- TiGa2(001) slab (I4_1/amd, tetragonal), film 6.0 angstroms in thickness: PBEsol+DMFT calculated electronic band gap 0.0 eV
- Sr2GaNbO6 (I4/m, tetragonal): HSE06 calculated electronic band gap 5.0 eV; vs expt.: band gap 3.8 eV (powder, diffuse reflectance)